Simulation summary

1. Pb2HgS2Se (space group P3m1, No. 156): PBE+U CBM effective mass 0.21 m_0
2. Sr2TiSnO6 (space group I4/m, No. 87), -1.6% uniaxial deformation along [100]: MACE-MPA-0 (machine-learned potential) (remark: without LO-TO splitting) highest-frequency Γ mode without LO–TO splitting 750 1/cm
3. TaW2N3 (space group I4/mmm, No. 139): PBEsol enthalpy of formation -0.46 eV per atom
4. ordered P2S1.5Se1.5 (space group Cm, No. 8), (001) plane strained biaxially by +2.4%: PBE+D3(BJ) volume per atom 20.5 Å³ per atom
5. Cs2SnZnBr6 (space group I4/m, No. 87): PBE+D3 (remark: doubtful) hole effective mass (harmonic mean over directions) 0.592 m_0
6. Fe3Co4Pt (space group Cmmm, No. 65): MACE-MPA-0 (machine-learned potential) GH 69.44 GPa, VRH Young's modulus 187.1 GPa, VRH Poisson's ratio 0.347, vL (polycrystal) 5.403 km/s, vt (polycrystal) 2.613 km/s, ΘD (elastic) 379.7 K
7. ordered In0.75Ga0.25Te0.5Se0.5 (space group P3m1, No. 156), -1.5% uniaxial deformation along [1-100]: PBE+D3(BJ) volume per atom 30.7 Å³ per atom
8. ordered Ta0.4Nb0.6As (space group C2/m, No. 12): MACE-MPA-0 (machine-learned potential) enthalpy of formation -0.29 eV per atom
9. WAl (space group Cmcm): PBEsol mean density of states in a window of roughly ±0.2 eV centred on EF 0.619 states/eV per atom, average vF 3.921 10⁵ m/s
10. silicon tetrabromide (space group P2_1/c, No. 14), under 1 GPa pressure: r²SCAN+D3(BJ) (remark: doubtful) hole effective mass (harmonic mean over directions) 2.978 m_0
11. ordered NiGe0.5Si0.5 (space group Pmc2_1, No. 26), (010) plane strained biaxially by +3%: PBEsol volume per atom 12.8 Å³ per atom
12. bulk Janus 3R-MoSSe: PBE+D3(BJ) static relative permittivity 14.4
13. ordered Sn0.25Si0.75O2 (space group P2/m, No. 10): GW (G₀W₀@PBE) theoretical lowest direct bandgap 4.952 eV
14. TiTaPt2Si4 (space group P2/m, No. 10): PET-OMat-S (machine-learned potential) (remark: without LO-TO splitting) highest-frequency Γ mode without LO–TO splitting 392 1/cm
15. GeBi4Te7 (space group P-3m1, No. 164): optB88-vdW enthalpy of formation -0.23 eV per atom; vs measured: formation enthalpy = -231.7 kJ/mol (powder, 298 K, EMF of concentration cells)
16. gold, under 12 GPa pressure: EAM (force field) volume per atom 16.7 Å³ per atom; vs measured: Au (Fm-3m) at ambient pressure: volume = 16.88 Å³/atom (293 K, diffraction)